compound  space group  case  experiment  method  remark  result
MgAu8Ga2  #12  (100) facet, 14.2 Å film  -  PBEsol  -  density of electronic states g(E) within roughly 0.2 eV on either side of the Fermi level 0.271 states/eV per atom
indium bismuthide (InBi)  -  (010)-oriented slab, about 8 Å thick (on the ordered crystal's own axes)  -  PBEsol  doubtful  density of electronic states g(E) within roughly 0.2 eV on either side of the Fermi level 0.571 states/eV per atom
LaNi3Zn2  Cmcm  (110) surface, 18.4 Å film  -  WC  -  density of electronic states g(E) within roughly 0.2 eV on either side of the Fermi level 0.654 states/eV per atom
NiAgIn2  Imm2  (010) surface, 10.8 Å film  -  HISS  doubtful: the cell's symmetry or starting geometry may have kept it from a lower structure  density of electronic states g(E) within roughly 0.2 eV on either side of the Fermi level 0.324 states/eV per atom
CaAg2Ga  #166  (10-10) facet, 3.9 Å film  -  HSE06  -  density of electronic states g(E) within roughly 0.2 eV on either side of the Fermi level 0.369 states/eV per atom
Au5AgZn4  #123  -  -  r²SCAN  -  density of electronic states g(E) within roughly 0.2 eV on either side of the Fermi level 0.240 states/eV per atom
V2CS  #166  (11-20) facet, 4.6 Å film  -  HSE06  -  density of electronic states g(E) within roughly 0.2 eV on either side of the Fermi level 0.361 states/eV per atom
YCo2Ga2  #139  -  -  HSE06  -  density of electronic states g(E) within roughly 0.2 eV on either side of the Fermi level 0.412 states/eV per atom
Ag  -  (311) film, about 10 Å thick, with Al for the outermost Ag  -  PBEsol  -  density of electronic states g(E) within roughly 0.2 eV on either side of the Fermi level 0.361 states/eV per atom
ZrNiSi  P4/nmm  (001) surface, 12.7 Å film  -  PBEsol  -  density of electronic states g(E) within roughly 0.2 eV on either side of the Fermi level 0.587 states/eV per atom
Ba8Pt3Pd2  #12  (110) facet, 15.3 Å film  -  HISS  -  density of electronic states g(E) within roughly 0.2 eV on either side of the Fermi level 0.449 states/eV per atom
Sr3AuIn3Ge2  #189  (10-10) facet, 6.5 Å film  -  r²SCAN  -  density of electronic states g(E) within roughly 0.2 eV on either side of the Fermi level 0.935 states/eV per atom
Fe3C-type Pt3Si  -  (100) facet, 11.0 Å film  -  HSE06  -  density of electronic states g(E) within roughly 0.2 eV on either side of the Fermi level 0.269 states/eV per atom
Cu2AsSe2S  #36  (010) facet, 7.3 Å film  -  r2SCAN+rVV10  -  density of electronic states g(E) within roughly 0.2 eV on either side of the Fermi level 0.563 states/eV per atom
LaFeSi2  #63  (100) facet, 6.2 Å film  -  r²SCAN  -  density of electronic states g(E) within roughly 0.2 eV on either side of the Fermi level 0.470 states/eV per atom; near-EF spin polarization -5.35 %; largest local magnetic moment (spin contribution) 2.529 Bohr magnetons
Sr2Ca2Zn3  #166  (10-11) facet, 8.9 Å film  -  LDA  -  density of electronic states g(E) within roughly 0.2 eV on either side of the Fermi level 0.768 states/eV per atom
TiNi2Ga  #123  (110) facet, 6.4 Å film  -  HSE06  doubtful  density of electronic states g(E) within roughly 0.2 eV on either side of the Fermi level 0.580 states/eV per atom
iron monoboride (FeB)  #62  -  ordered moment = 1.1 μB (for Fe, 4 K, magnetisation)  PBEsol  -  density of electronic states g(E) within roughly 0.2 eV on either side of the Fermi level 0.803 states/eV per atom; near-EF spin polarization -76.78 %; largest local magnetic moment (spin contribution) 1.164 Bohr magnetons
Ba3Pd4Zn4  #217  (100) facet, 7.9 Å film  -  HSE06  -  density of electronic states g(E) within roughly 0.2 eV on either side of the Fermi level 0.383 states/eV per atom
V2CrMn  #225  (110) facet, 6.1 Å film  -  HISS  -  density of electronic states g(E) within roughly 0.2 eV on either side of the Fermi level 0.535 states/eV per atom
Hf3ZrBi2As2  P3m1  (11-20) surface, 5.9 Å film  -  WC  -  density of electronic states g(E) within roughly 0.2 eV on either side of the Fermi level 0.452 states/eV per atom
TiNb3C2As2  #156  (11-20) facet, 4.9 Å film  -  r²SCAN  -  density of electronic states g(E) within roughly 0.2 eV on either side of the Fermi level 0.477 states/eV per atom
Co3Al4  #166  -  -  LDA  -  density of electronic states g(E) within roughly 0.2 eV on either side of the Fermi level 0.708 states/eV per atom
NdIrP  #109  -  -  PBEsol  -  density of electronic states g(E) within roughly 0.2 eV on either side of the Fermi level 2.099 states/eV per atom; near-EF spin polarization 73.70 %; largest local magnetic moment (spin contribution) 3.115 Bohr magnetons